Computed values

With r2SCAN, we obtain for Sr5O4 (P4/nmm) (remark: the magnetic order is undecided) a largest atomic moment of 0.05 μB, a magnetisation of 0.01 T and a size of the spin polarisation at Fermi level of 28 %. With r2SCAN+rVV10, we obtain for monoclinic PtN2O7 (Pc) a largest atomic moment of 0.56 μB, a magnetisation of 0.00 T and a lead of parallel spins over the best other order of -20 meV per magnetic atom. With r2SCAN, we obtain for tetragonal Mn3TiN3 (P4/nmm) a largest atomic moment of 3.43 μB, a magnetisation of 0.00 T, a size of the spin polarisation at Fermi level of 0.00 % and a lead of parallel spins over the best other order of -258 meV per magnetic atom. Calculations on rhombohedral La7Mo7O30 (R-3) with r2SCAN+U (remark: the magnetic order is undecided) yield a largest atomic moment of 1.67 μB, a magnetisation of 0.06 T and a lead of parallel spins over the best other order of 0.0 meV per magnetic atom. With r2SCAN, we obtain for cubic MgMoCo (F-43m) a largest atomic moment of 0.59 μB, a magnetisation of 0.00 T, a size of the spin polarisation at Fermi level of 0.00 % and a lead of parallel spins over the best other order of -6 meV per magnetic atom. With r2SCAN, we obtain for monoclinic YNbF6 (C2/m) a largest atomic moment of 0.97 μB and a magnetisation of 0.19 T. With HSE06, we obtain for monoclinic KCaGd2Y3O5Cl6 (Cm) a largest atomic moment of 6.90 μB, a magnetisation of 0.00 T and a lead of parallel spins over the best other order of -25 meV per magnetic atom. With r2SCAN+U, we obtain for Cr(BF4)F2 (P-42m) a largest atomic moment of 2.42 μB, a magnetisation of 0.00 T and a lead of parallel spins over the best other order of -43 meV per magnetic atom. Calculations on FeTa3N6 (Pna21) with r2SCAN yield a largest atomic moment of 3.30 μB, a magnetisation of 0.00 T and a lead of parallel spins over the best other order of -309 meV per magnetic atom. Calculations on cubic Zr3Mn2GaN (Fd-3m) with r2SCAN yield a largest atomic moment of 3.55 μB, a magnetisation of 0.00 T, a size of the spin polarisation at Fermi level of 0.00 % and a lead of parallel spins over the best other order of -92 meV per magnetic atom. Calculations on monoclinic Cr4Sb2P3 (C2/m) with r2SCAN+rVV10 (remark: the magnetic order is undecided) yield a largest atomic moment of 2.82 μB, a magnetisation of 0.43 T, a size of the spin polarisation at Fermi level of 32 % and a lead of parallel spins over the best other order of -64 meV per magnetic atom. With r2SCAN, we obtain for cubic MgCoRh2 (Fm-3m) a largest atomic moment of 2.44 μB, a magnetisation of 0.81 T, a size of the spin polarisation at Fermi level of 81 % and a lead of parallel spins over the best other order of 178 meV per magnetic atom. With r2SCAN, we obtain for hexagonal ScNi5 (P63mc) a largest atomic moment of 0.61 μB, a magnetisation of 0.33 T, a size of the spin polarisation at Fermi level of 36 % and a lead of parallel spins over the best other order of 23 meV per magnetic atom. With r2SCAN, we obtain for tetragonal BaFe2P4 (I4/mmm) (remark: the magnetic order is undecided) a largest atomic moment of 1.47 μB, a magnetisation of 0.00 T, a size of the spin polarisation at Fermi level of 0.00 % and a lead of parallel spins over the best other order of -3 meV per magnetic atom. With r2SCAN, we obtain for monoclinic Al2IrO5 (C2/c) (remark: the magnetic order is undecided) a largest atomic moment of 0.06 μB, a magnetisation of 0.02 T, a size of the spin polarisation at Fermi level of 3 % and a lead of parallel spins over the best other order of 0.0 meV per magnetic atom. Calculations on monoclinic VSb3S6 (P21/m) with r2SCAN+rVV10 (remark: the magnetic order is undecided) yield a largest atomic moment of 1.71 μB, a magnetisation of 0.10 T and a lead of parallel spins over the best other order of 0.0 meV per magnetic atom. Calculations on C14H8N2Se (P21) with r2SCAN+D4 yield a largest atomic moment of 0.07 μB, a magnetisation of 0.00 T and a lead of parallel spins over the best other order of 2 meV per magnetic atom. Calculations on orthorhombic YW4B (Pmmn) with r2SCAN (remark: the magnetic order is undecided) yield a largest atomic moment of 0.07 μB, a magnetisation of 0.01 T and a size of the spin polarisation at Fermi level of 2 %. Calculations on hexagonal MnPd3 (P63/mmc) with revTPSS yield a largest atomic moment of 3.90 μB, a magnetisation of 0.00 T, a size of the spin polarisation at Fermi level of 0.00 % and a lead of parallel spins over the best other order of -9 meV per magnetic atom. Experimentally, MnPd3 (long-period Cu3Au-type superlattice, I4/mmm) has an ordered moment of 4.1 μB (powder, for Mn, neutron diffraction). With r2SCAN+U, we obtain for Y2Ni2O5 (Pnma) a largest atomic moment of 1.69 μB, a magnetisation of 0.00 T and a lead of parallel spins over the best other order of -31 meV per magnetic atom. Calculations on Sr2LaCo3O8 (Pbcm) with r2SCAN+U yield a largest atomic moment of 2.74 μB, a magnetisation of 0.00 T, a size of the spin polarisation at Fermi level of 0.00 % and a lead of parallel spins over the best other order of -22 meV per magnetic atom. Calculations on orthorhombic LaHfFe2 (Pmmn) with r2SCAN yield a largest atomic moment of 2.40 μB, a magnetisation of 0.00 T, a size of the spin polarisation at Fermi level of 0.00 % and a lead of parallel spins over the best other order of -28 meV per magnetic atom. With r2SCAN, we obtain for orthorhombic TiMnH (Pmma) a largest atomic moment of 2.28 μB, a magnetisation of 0.50 T, a size of the spin polarisation at Fermi level of 35 % and a lead of parallel spins over the best other order of -67 meV per magnetic atom. Calculations on monoclinic SrCa2LaNiFeNb2O12 (Cc) with r2SCAN yield a largest atomic moment of 3.75 μB, a magnetisation of 0.00 T and a lead of parallel spins over the best other order of -117 meV per magnetic atom. Calculations on tetragonal sodium manganese(III) oxide (NaMnO2) (I41/amd) with r2SCAN+U yield a largest atomic moment of 3.35 μB, a magnetisation of 0.00 T and a lead of parallel spins over the best other order of -45.5 meV per magnetic atom. Measurements on NaMnO2 (C2/m) find an ordered moment of 2.92 μB (for Mn). With r2SCAN, we obtain for rhombohedral CaNi5N4 (R-3m) (remark: the magnetic order is undecided) a largest atomic moment of 1.10 μB, a magnetisation of 0.00 T and a size of the spin polarisation at Fermi level of 0.00 %. With r2SCAN, we obtain for triclinic Gd3Y13O24 (P1) (remark: the magnetic order is undecided) a largest atomic moment of 6.85 μB, a magnetisation of 0.14 T and a lead of parallel spins over the best other order of -2 meV per magnetic atom. Calculations on CsFe4S8 (P1) with r2SCAN yield a largest atomic moment of 3.14 μB, a magnetisation of 0.01 T, a size of the spin polarisation at Fermi level of 6 % and a lead of parallel spins over the best other order of -268.2 meV per magnetic atom. With r2SCAN+rVV10, we obtain for tetragonal Co2FeRuS5 (I-4) (remark: the magnetic order is undecided) a largest atomic moment of 2.92 μB and a magnetisation of 0.05 T. Calculations on tetragonal LaMgNiN3 (P4mm) with r2SCAN (remark: the magnetic order is undecided) yield a largest atomic moment of 0.85 μB, a magnetisation of 0.11 T, a size of the spin polarisation at Fermi level of 100 % and a lead of parallel spins over the best other order of 0.0 meV per magnetic atom. Calculations on triclinic V3W5Cu2 (P-1) with r2SCAN (remark: the magnetic order is undecided) yield a largest atomic moment of 1.28 μB. With r2SCAN, we obtain for tetragonal Sr2TaP2 (P42/mnm) a largest atomic moment of 0.20 μB, a magnetisation of 0.00 T, a size of the spin polarisation at Fermi level of 0.00 % and a lead of parallel spins over the best other order of -15 meV per magnetic atom.